Relaxed structures from a DFT study of interstitial Pt in GeO2 (P42/mnm)

They can include metastable forms and reference structures, such as a clean host or a free molecule. Learned potentials proposed many of the starting structures, and made any amorphous part.

A periodic cell (Ge32O64Pt), relaxed in DD-RSH-CAM with forces of up to 0.27 eV/Å left:
97
Lattice="0 8.8233 -5.7402 8.8233 0 -5.7402 -8.8233 0 -5.7402" pbc="T T T"
O 0.609 7.956 -15.787
Ge 0 4.435 -14.355
O 1.358 5.769 -14.349
O -1.402 7.478 -14.342
O 0.853 3.582 -12.91
O -0.835 5.291 -12.917
Ge -2.197 6.616 -12.916
Ge 2.212 6.644 -12.915
O -3.496 8.034 -12.947
O 0.839 7.983 -12.922
O 5.237 7.99 -12.922
O -1.356 3.102 -11.48
O 3.062 3.106 -11.481
Ge 0.005 4.433 -11.481
Ge 4.399 4.437 -11.481
O -3.03 5.742 -11.481
O 1.36 5.787 -11.481
O 5.735 5.759 -11.48
O -5.345 6.792 -11.497
O -1.367 7.489 -11.48
O 3.053 7.487 -11.481
O 7.324 7.473 -11.48
Pt -6.308 8.422 -11.488
Ge 8.573 8.785 -11.479
O -0.905 0.925 -10.056
Ge -2.213 2.239 -10.057
O 0.853 3.58 -10.051
O 5.281 3.565 -10.054
Ge 2.236 2.278 -10.012
O -3.536 3.547 -10.045
O -5.266 5.115 -9.987
O -0.835 5.29 -10.044
O 3.563 5.266 -10.044
Ge -6.529 6.47 -10.029
Ge -2.196 6.615 -10.044
Ge 2.212 6.643 -10.048
Ge 6.568 6.607 -10.022
O -3.498 8.029 -10.012
O 0.84 7.983 -10.037
O 5.236 7.989 -10.038
Ge -0.034 0.023 -8.617
Ge -4.416 0.059 -8.626
Ge 4.407 0.059 -8.593
O -3.012 1.389 -8.621
O 1.343 1.37 -8.62
O 5.814 1.388 -8.599
O -5.799 3.109 -8.637
O -1.336 3.104 -8.62
O 3.025 3.106 -8.585
O 7.489 3.104 -8.601
Ge -4.394 4.375 -8.588
Ge -0.001 4.432 -8.607
Ge 4.433 4.37 -8.635
O -3.078 5.759 -8.625
O 1.357 5.766 -8.616
O 5.745 5.758 -8.595
O -5.758 7.464 -8.611
O -1.4 7.479 -8.617
O 3.066 7.459 -8.609
O -5.146 1.081 -7.319
O -0.847 0.875 -7.177
O 3.545 0.872 -7.157
Ge 2.186 2.215 -7.174
Ge 6.612 2.239 -7.163
Ge -6.588 2.281 -7.209
Ge -2.155 2.26 -7.207
O 5.29 3.544 -7.176
O -3.545 3.566 -7.168
O 0.835 3.572 -7.177
O 3.557 5.1 -7.238
O -5.261 5.269 -7.177
O -0.872 5.285 -7.18
Ge 2.3 6.453 -7.198
Ge -2.255 6.607 -7.197
O 0.612 7.958 -7.169
Ge 0.011 0.004 -5.739
Ge 4.404 0.026 -5.739
Ge -4.109 0.096 -5.737
O -7.409 1.368 -5.739
O -2.963 1.432 -5.74
O 1.335 1.366 -5.74
O 5.753 1.373 -5.74
O 3.05 3.048 -5.74
O -1.336 3.093 -5.741
Ge -0.018 4.434 -5.741
Ge 4.43 4.372 -5.74
O 1.331 5.727 -5.742
O -0.846 0.874 -4.302
O 3.544 0.871 -4.322
Ge 2.185 2.216 -4.307
Ge -2.153 2.26 -4.273
O 0.835 3.573 -4.304
O -0.872 5.286 -4.302
O -5.141 1.083 -4.16
Ge -0.033 0.023 -2.861
O 1.342 1.371 -2.86
O -0.904 0.924 -1.423

A periodic cell (Ge32O64Pt, charge +2), relaxed in DD-RSH-CAM with forces of up to 0.21 eV/Å left:
97
Lattice="0 8.8233 -5.7402 8.8233 0 -5.7402 -8.8233 0 -5.7402" pbc="T T T"
O 1.081 7.974 -15.354
O -1.377 7.435 -14.364
Ge -0.005 8.82 -14.251
O 0.837 3.54 -12.918
O -0.857 5.247 -12.919
Ge -2.2 6.614 -12.907
Ge 2.2 6.58 -12.898
O -3.532 7.98 -12.927
O 0.859 7.956 -12.857
O 5.279 7.962 -12.907
O 1.354 1.387 -11.482
O -1.368 3.048 -11.481
Ge 0.007 4.405 -11.481
O -3.074 5.748 -11.481
O 1.353 5.735 -11.48
O -5.642 7.397 -11.481
O -1.361 7.449 -11.481
O 3.059 7.412 -11.481
O 7.28 7.366 -11.481
Pt -7.792 8.295 -11.48
Ge 4.336 8.732 -11.481
Ge -4.374 8.815 -11.481
Ge 0 8.804 -11.481
O -3.58 3.538 -10.056
O -5.276 5.194 -10.051
O 3.539 5.21 -10.056
Ge -2.2 6.614 -10.055
Ge 2.2 6.58 -10.063
O 0.858 7.955 -10.105
O 5.279 7.962 -10.055
Ge 2.208 2.208 -10.025
Ge -2.228 2.332 -9.959
O 0.836 3.539 -10.044
O 5.249 3.529 -10.049
O -0.857 5.247 -10.043
Ge 6.516 6.508 -10.006
O -3.533 7.981 -10.035
O -0.943 0.92 -9.885
Ge -6.486 6.542 -9.932
O 3.191 7.368 -8.685
Ge -0.005 8.82 -8.711
O -3.096 1.392 -8.599
O 1.322 1.416 -8.566
O 5.727 1.391 -8.623
O -5.761 3.039 -8.626
O 3.062 3.038 -8.596
O -1.362 3.101 -8.557
Ge -8.81 4.421 -8.614
Ge -4.438 4.366 -8.58
Ge 0.013 4.421 -8.608
Ge 4.385 4.366 -8.642
O -7.43 5.706 -8.578
O -3.099 5.716 -8.646
O 1.395 5.705 -8.644
O 5.724 5.716 -8.576
O -1.378 7.434 -8.599
Ge -4.397 8.821 -8.604
Ge 4.426 8.821 -8.617
O -5.632 7.367 -8.536
O 1.079 7.972 -7.607
Ge 6.596 2.332 -7.263
Ge 2.337 6.542 -7.29
O -5.292 0.808 -7.185
O 3.583 0.84 -7.152
Ge -6.616 2.209 -7.198
Ge -2.234 2.194 -7.164
Ge 2.197 2.212 -7.153
O -3.574 3.53 -7.172
O 5.243 3.538 -7.165
O -5.284 5.21 -7.166
O 3.547 5.194 -7.171
O -0.875 5.276 -7.171
Ge -2.307 6.508 -7.216
O -0.876 0.84 -7.145
O 0.869 3.637 -7.137
Ge 7.671 0.23 -5.741
O 5.996 1.201 -5.741
O -3.076 1.352 -5.74
O 1.34 1.371 -5.74
O -5.771 3.03 -5.741
O -1.38 3.041 -5.741
O 3.077 3.05 -5.74
Ge -4.449 4.359 -5.741
Ge -0.091 4.392 -5.741
Ge 4.423 4.402 -5.741
O -3.12 5.683 -5.741
O 1.254 6.1 -5.74
O -5.292 0.808 -4.296
O -0.877 0.839 -4.337
O 3.583 0.84 -4.329
Ge -2.233 2.194 -4.316
Ge 2.197 2.212 -4.328
O 0.869 3.637 -4.345
O -0.875 5.276 -4.311
O 1.321 1.415 -2.915
O -1.362 3.102 -2.924
O -0.943 0.919 -1.596

A periodic cell (Ge32O64Pt, charge +3, atomic moments summing to 0.9 μB), relaxed in r2SCAN with forces of up to 0.23 eV/Å left:
97
Lattice="0 8.8233 -5.7402 8.8233 0 -5.7402 -8.8233 0 -5.7402" pbc="T T T"
O 0.876 7.949 -15.802
Ge 0.004 4.455 -14.364
Ge 0.044 8.784 -14.371
O 1.369 5.754 -14.321
O -1.319 7.495 -14.322
O -3.533 7.935 -12.951
O 0.786 3.575 -12.925
O -0.851 5.295 -12.919
Ge -2.172 6.595 -12.912
Ge 2.218 6.657 -12.913
O 0.89 7.949 -12.918
O 5.302 7.988 -12.932
O 1.307 1.339 -11.479
O -1.358 3.083 -11.476
O 2.779 3.224 -11.479
Ge -4.407 4.407 -11.476
Ge -0.032 4.455 -11.482
Ge 4.48 4.77 -11.457
O -3.084 5.779 -11.48
O 1.376 5.754 -11.483
O 5.847 5.873 -11.481
O -5.815 7.375 -11.481
O -1.343 7.492 -11.479
O 3.116 7.47 -11.482
O 7.498 7.508 -11.48
Ge -4.448 8.472 -11.504
Ge 0.064 8.791 -11.48
Ge 8.806 8.819 -11.482
O 5.349 3.639 -10.078
O -0.837 0.873 -10.026
Ge -2.205 2.205 -10.048
Ge 2.002 2.252 -10.004
O -3.557 3.543 -10.03
O 0.771 3.58 -10.031
O -5.269 5.26 -10.031
O -0.857 5.296 -10.043
O 3.565 5.315 -10.011
Ge -6.643 6.572 -10.018
Ge -2.184 6.589 -10.048
Ge 2.206 6.651 -10.05
Ge 6.68 6.676 -10.012
O -3.549 7.938 -10.029
O 0.884 7.95 -10.044
O 5.302 7.987 -10.04
O 3.068 3.052 -8.665
O 1.374 1.312 -8.594
O -3.035 1.373 -8.554
O -5.756 3.042 -8.557
O -1.342 3.112 -8.626
O 7.503 3.101 -8.583
Ge -4.416 4.4 -8.619
Ge 4.425 4.411 -8.588
Ge -0.009 4.461 -8.591
O -3.041 5.732 -8.584
O 1.353 5.753 -8.638
O 5.784 5.762 -8.62
O -5.749 7.513 -8.637
O -1.336 7.493 -8.642
O 3.072 7.485 -8.601
Ge 0.031 8.79 -8.597
O -0.735 0.845 -7.193
O 3.59 0.882 -7.192
Ge -6.81 2.225 -7.219
Ge -1.966 2.173 -7.213
Ge 2.237 2.219 -7.173
Ge 6.624 2.211 -7.167
O 5.274 3.548 -7.175
O 0.87 3.551 -7.194
O -5.241 5.31 -7.192
O -0.842 5.3 -7.161
O 3.553 5.261 -7.181
Ge 2.176 6.572 -7.209
Ge -2.148 6.676 -7.204
O 0.87 7.952 -7.167
O -5.326 0.783 -7.149
O -3.539 3.539 -7.065
Ge 4.439 0.018 -5.746
O -2.733 1.194 -5.742
O 1.391 1.34 -5.746
O 5.778 1.348 -5.74
Pt -4.391 2.204 -5.738
O -1.272 3.091 -5.742
O 3.078 3.077 -5.741
Ge 0.051 4.431 -5.74
O 1.358 5.74 -5.741
O -5.26 0.881 -4.41
O -0.75 0.849 -4.294
O 3.582 0.877 -4.306
Ge -1.978 2.198 -4.267
Ge 2.231 2.214 -4.316
O 0.878 3.556 -4.289
O -0.836 5.297 -4.312
Ge -4.376 0.025 -2.863
Ge 4.429 0.013 -2.894
O 1.351 1.323 -2.901
O -3.033 1.382 -2.928
O -0.845 0.868 -1.453

A periodic cell (Ge32O64Pt, charge +1, atomic moments summing to 0.9 μB), relaxed in r2SCAN with forces of up to 0.11 eV/Å left:
97
Lattice="0 8.8233 -5.7402 8.8233 0 -5.7402 -8.8233 0 -5.7402" pbc="T T T"
O 0.885 7.972 -15.788
O -1.29 7.451 -14.393
O 1.312 5.73 -14.311
Ge 0.013 8.821 -14.35
Ge 4.414 8.819 -14.259
O -3.468 7.86 -13.114
Ge -2.095 6.577 -12.985
O 0.796 3.562 -12.919
O -0.872 5.24 -12.899
Ge 2.212 6.617 -12.904
O 0.857 7.947 -12.909
O 5.272 7.94 -12.882
O 1.352 1.367 -11.478
O -1.355 3.068 -11.478
O 2.974 3.147 -11.479
Ge -0.005 4.407 -11.479
Ge 4.418 4.434 -11.478
O 1.345 5.737 -11.478
O -3.203 5.965 -11.478
O -5.861 7.302 -11.478
O -1.363 7.469 -11.478
O 3.062 7.466 -11.478
Ge -4.171 7.827 -11.478
O 5.231 3.503 -10.051
O -3.551 3.571 -10.062
O -0.872 5.24 -10.058
Ge 2.212 6.617 -10.053
Ge 6.624 6.602 -10.06
O 5.272 7.94 -10.076
O -0.841 0.86 -10.049
Ge -2.207 2.192 -10.05
Ge 2.095 2.28 -9.959
O 0.796 3.563 -10.037
O -5.263 5.291 -10.039
O 3.571 5.287 -10.042
Ge -6.703 6.541 -10.003
Ge -2.095 6.578 -9.971
O 0.857 7.947 -10.046
O -3.466 7.862 -9.844
O 3.464 1.025 -9.612
O -5.858 3.188 -8.657
Ge 4.414 8.819 -8.699
O -3.026 1.325 -8.622
O 1.259 1.401 -8.562
O -1.362 3.078 -8.619
O 7.462 3.079 -8.597
O 2.963 3.191 -8.559
Ge -4.411 4.407 -8.605
Ge -0.026 4.397 -8.582
Ge 4.412 4.407 -8.61
O -3.013 5.697 -8.582
O 1.312 5.73 -8.645
O 5.811 5.696 -8.634
O -5.772 7.449 -8.613
O 3.051 7.449 -8.604
O -1.29 7.451 -8.563
Ge 0.012 8.821 -8.606
O -5.363 1.019 -7.604
Ge -6.729 2.278 -7.257
O -0.84 0.84 -7.185
Ge -2.156 2.214 -7.183
Ge 2.19 2.21 -7.159
Ge 6.616 2.192 -7.166
O -3.592 3.503 -7.165
O 0.833 3.548 -7.167
O 5.273 3.571 -7.154
O -5.253 5.286 -7.174
O -0.858 5.278 -7.174
O 3.561 5.292 -7.177
Ge 2.121 6.541 -7.213
Ge -2.2 6.602 -7.156
O 0.885 7.973 -7.168
O 3.543 0.868 -7.116
Ge 0.004 0.002 -5.738
Ge 4.404 -0.001 -5.739
Pt -4.865 1.116 -5.739
O -2.817 1.301 -5.738
O 5.767 1.336 -5.738
O 1.331 1.352 -5.738
O -1.335 3.116 -5.738
O 3.03 3.083 -5.738
Ge -0.019 4.4 -5.738
Ge 4.358 4.381 -5.738
O -3.047 5.734 -5.738
O 1.291 5.716 -5.738
O -1.339 7.47 -5.738
Ge -0.001 8.818 -5.738
O 3.543 0.868 -4.361
O -0.841 0.84 -4.29
Ge -2.156 2.214 -4.293
Ge 2.19 2.21 -4.318
O 0.835 3.548 -4.31
O -0.857 5.279 -4.302
O -3.025 1.325 -2.853
O 1.258 1.401 -2.914
Ge -0.026 4.397 -2.895
O -0.841 0.86 -1.426

A periodic cell (Ge32O64Pt, charge +1, atomic moments summing to 0.9 μB), relaxed in r2SCAN with forces of up to 0.11 eV/Å left:
97
Lattice="0 8.8233 -5.7402 8.8233 0 -5.7402 -8.8233 0 -5.7402" pbc="T T T"
O 0.909 8.003 -15.796
O -1.285 7.425 -14.378
O 1.333 5.773 -14.341
Ge 4.416 8.821 -14.262
O -3.45 7.878 -13.117
Ge -2.166 6.507 -12.99
O 0.849 3.616 -12.923
O -0.828 5.283 -12.903
Ge 2.22 6.619 -12.911
O 0.84 7.963 -12.899
O 5.295 7.963 -12.885
O 1.265 1.437 -11.482
O -1.325 3.066 -11.483
O 3.045 3.06 -11.483
Ge 0.004 4.416 -11.482
O -3.058 5.774 -11.482
O 1.344 5.766 -11.482
O -5.713 7.228 -11.482
O 3.076 7.468 -11.483
O -1.553 7.615 -11.483
Ge -3.415 8.583 -11.483
Ge 8.801 8.818 -11.483
Ge -2.205 2.2 -10.056
O 5.263 3.527 -10.052
O -3.535 3.554 -10.051
O -0.828 5.283 -10.062
O 3.551 5.253 -10.054
Ge 2.219 6.619 -10.055
Ge 6.633 6.611 -10.064
O 0.84 7.963 -10.066
O 5.295 7.963 -10.079
O -0.875 0.841 -10.047
Ge 2.133 2.317 -9.964
O 0.849 3.615 -10.041
O -5.252 5.252 -10.035
Ge -2.166 6.506 -9.975
Ge -6.626 6.568 -10.038
O -3.448 7.88 -9.847
O 3.393 0.952 -9.616
O -5.812 3.152 -8.658
O 5.785 5.702 -8.658
Ge 4.416 8.821 -8.702
Ge 0.005 0 -8.615
O -3.038 1.361 -8.608
O 1.223 1.447 -8.563
O -1.318 3.099 -8.65
O 7.505 3.1 -8.575
O 3.01 3.154 -8.566
Ge -4.41 4.399 -8.611
Ge 0.015 4.438 -8.585
Ge 4.414 4.399 -8.615
O -3.04 5.702 -8.568
O 1.333 5.773 -8.624
O -5.736 7.437 -8.599
O -1.285 7.424 -8.587
O 3.087 7.437 -8.627
O -5.436 0.947 -7.608
Ge -6.691 2.316 -7.261
O -0.879 0.851 -7.181
Ge 2.202 2.222 -7.162
Ge 6.618 2.2 -7.168
Ge -2.129 2.291 -7.217
O -3.56 3.527 -7.173
O 0.864 3.577 -7.171
O 5.289 3.555 -7.174
O -5.272 5.253 -7.172
O -0.867 5.269 -7.179
O 3.572 5.253 -7.19
Ge -2.19 6.611 -7.16
Ge 2.198 6.568 -7.187
O 0.909 8.004 -7.169
O 3.544 0.869 -7.119
Ge 4.412 0.008 -5.742
Ge 0.03 0.053 -5.742
Pt -5.527 0.453 -5.742
O 5.769 1.349 -5.742
O -2.891 1.449 -5.743
O 1.328 1.382 -5.742
O -1.305 3.121 -5.742
O 3.06 3.08 -5.742
Ge -4.406 4.413 -5.743
Ge 0.011 4.43 -5.742
Ge 4.409 4.408 -5.743
O 1.296 5.747 -5.742
O -3.058 5.751 -5.742
O -1.322 7.459 -5.742
O 3.544 0.869 -4.364
O -0.88 0.85 -4.304
Ge 2.202 2.222 -4.322
Ge -2.13 2.291 -4.268
O 0.864 3.578 -4.314
O -0.867 5.269 -4.306
Ge 0.005 0 -2.87
O -3.037 1.36 -2.877
O 1.221 1.448 -2.921
Ge 0.015 4.438 -2.899
O -0.875 0.841 -1.438
